Pt3Si (#221) by HISS → volume 14.3 Å3/atom
pyrite-type zinc peroxide by PBEsol → volume 9.6 Å3/atom
Ga2Pd2LuBa (#164) by SCAN+rVV10 → volume 22.2 Å3/atom
AlCuCOCl4 (#2), -0.5% [100] uniaxial strain by r2SCAN+D3(BJ) → volume 22.9 Å3/atom; vs experiment: unstrained AlCuCOCl4 (P-1): volume = 24.41 Å³/atom (298 K, diffraction)